Calculated properties

crystal; symmetry; system; method; result; experiment
tetragonal LaOCl; -; -; r2SCAN; "unit-cell parameter a 4.118 Å; length of lattice vector c 6.949 Å"; a = 4.107, c = 6.865 Å (powder X-ray diffraction)
Hf2ZrS2Se4; Cm; Br substituting for S, 1 in 6; r2SCAN+D3(BJ); "unit-cell parameter a 6.445 Å; cell length b 11.16 Å; length of lattice vector c 6.201 Å; mean dopant-site bond length (CN = 3) 2.818 Å; ΔV/V (per-atom volumes) 0.537 %"; -